{"formula": "cubic perovskite BaTiO3", "case": "under biaxial strain of +2.4% in the (001) plane, other dimensions fixed", "xc": "DFT (PBE)", "remark": "doubtful", "harmonic mean of the directional hole effective masses [m_e]": 1.220}
{"formula": "ordered Mg0.4Zn0.6O", "sg": "R3m, rhombohedral", "case": "(0001) in-plane biaxial strain of -2.4%", "xc": "DFT (PBE)", "a [angstrom]": 3.191, "unit cell dimension c [angstrom]": 40.61, "mass per unit volume [g/cm3]": 4.519, "average nearest-neighbor distance [angstrom]": 1.977, "shortest Mg nearest-neighbour distance [angstrom]": 1.960, "distance from magnesium to the furthest atom in its first coordination sphere [angstrom]": 1.985}
{"formula": "Zr3NbO8", "sg": "Pmm2, orthorhombic", "xc": "SevenNet-0 (machine-learned potential)", "incompressibility [GPa]": 141}
{"formula": "GeSi2O6", "sg": "C2, monoclinic", "case": "(100) in-plane biaxial strain of -0.8%", "xc": "DFT (PBEsol)", "a [angstrom]": 8.707, "unit-cell parameter b [angstrom]": 4.892, "unit cell dimension c [angstrom]": 5.467, "mass per unit volume [g/cm3]": 3.206, "average nearest-neighbor distance [angstrom]": 1.638, "shortest Ge nearest-neighbour distance [angstrom]": 1.739}
{"formula": "LaPt5", "sg": "P6/mmm, hexagonal", "case": "+1.6% [1-100] uniaxial strain", "xc": "DFT (r2SCAN)", "remark": "doubtful", "density of electronic states g(E) within roughly 0.2 eV on either side of the Fermi level [states/eV per atom]": 0.700}
{"formula": "CaCuSe2", "sg": "P4/mmm, tetragonal", "xc": "MS2", "density of electronic states g(E) within roughly 0.2 eV on either side of the Fermi level [states/eV per atom]": 0.261, "mean carrier speed at the Fermi energy [10⁵ m/s]": 7.710}
{"formula": "Ba3GeS4", "sg": "Pm-3m, cubic", "xc": "DFT (PBEsol)", "mass per unit volume [g/cm3]": 4.311, "average nearest-neighbor distance [angstrom]": 3.090, "a [angstrom]": 6.181, "avg. NN distance at the Ge site (6 neighbors) [angstrom]": 3.090}
{"formula": "VO2", "sg": "Fm-3m, cubic", "xc": "revPBE", "remark": "without LO-TO splitting", "ω_max(Γ) [cm-1]": 537, "experimental value": "VO2 (low-temperature phase, P21/c): highest zone-centre phonon 710 cm⁻¹ (infrared-active, E perpendicular to a_m, infrared spectroscopy)"}
{"formula": "SnO2", "sg": "I41/amd", "case": "on the lattice of TiO2", "xc": "hybrid DFT (HSE06)", "calculated smallest direct gap [eV]": 5.726, "experimental value": "unstrained SnO2 (tetragonal, P42/mnm): band gap 3.6 eV"}
{"formula": "Sc2GeSiO7", "sg": "C2/m", "case": "C2/m order with 0% unlike pairs", "xc": "SevenNet-0+D3(BJ) (machine-learned potential)", "energy per atom referenced to the Cm atomic arrangement [meV per atom]": 3.464}
{"formula": "cubic ZrO2", "case": "under an applied pressure of 8 GPa", "xc": "PET-OMAD-S (machine-learned potential)", "mean atomic volume [Å³/atom]": 10.5, "experimental value": "ZrO2 (Fm-3m) at ambient pressure: volume 10.99 Å³/atom (diffraction)"}
{"formula": "ordered Sn0.5Si0.5O2", "sg": "P63mc, hexagonal", "xc": "MS2", "calculated smallest direct gap [eV]": 3.375}
{"formula": "NaLaTi2O6", "sg": "P4/mmm, tetragonal", "xc": "hybrid DFT (HSE06)", "calculated band gap Eg [eV]": 3.48}
{"formula": "W4Mo3N7", "sg": "P-6m2, hexagonal", "case": "(11-20) in-plane biaxial strain of +2.4%", "xc": "CHGNet 0.3.0 (machine-learned potential)", "strain energy Es [meV per atom]": 13.66, "average in-plane stress (tensile positive) [GPa]": 8.015}
{"formula": "Fe3PdNi2", "sg": "C2/m, monoclinic", "xc": "DFT (PBEsol)", "mean atomic volume [Å³/atom]": 11.6}
{"formula": "monoclinic NiTi", "case": "under biaxial strain of -4.5% in the (010) plane, other dimensions fixed", "xc": "MEAM (force field)", "remark": "doubtful: it relaxed to a cell whose proportions differ from the given one's by over 8%; without LO-TO splitting", "ω_max(Γ) [cm-1]": 336}